DFT results

antimony selenide (Sb2Se3) (Pnma), ε_biax = -1.5% in the (100) plane by PBE+D3(BJ) -> lattice constant a 11.86 Å, b 3.929 Å, lattice parameter c 11.14 Å, ρ 6.145 g cm⁻³, mean nearest-neighbor separation 2.695 Å, shortest Sb–neighbor distance in the first coordination shell 2.651 Å; vs expt.: Sb2Se3 (orthorhombic, Pnma): a = 11.775, b = 3.975, c = 11.626 Å (300 K, Pnma setting, powder XRD, on the paper's own axes); unstrained Sb2Se3 (orthorhombic, Pnma): density 5.81 g/cm³ (298 K)